crystal	symmetry	measured	functional	average volume per atom [Å³ per atom]
BaAg2SnS4	No. 23	volume 24.78 Å³/atom (diffraction)	MS2	25.4
uranium diboride	No. 191	volume 11.28 Å³/atom (diffraction)	r2SCAN+D4	11.0